Simulation summary

* 2H-WSe2 (P63/mmc): PBEsol on HSE06 bands with spin–orbit coupling 300 K electron mobility along the crystallographic c-axis 209.6 cm2/V·s, μn (300 K, normal to strain plane) 209.6 cm2/V·s, hole mobility μh at 300 K (averaged over directions) 448.9 cm2/V·s, 300 K ab-plane hole mobility μh 510.3 cm2/V·s, mobility of holes in the c direction at 300 K 326.2 cm2/V·s, hole mobility at 300 K averaged over directions in the strained plane 510.3 cm2/V·s; vs experiment: electron mobility 100 cm²/(V s), hole mobility 80 cm²/(V s), hole mobility 178 cm²/(V s) (4.3e+16 carriers per cm³, in the basal plane, 295 K, Hall mobility, van der Pauw Hall effect)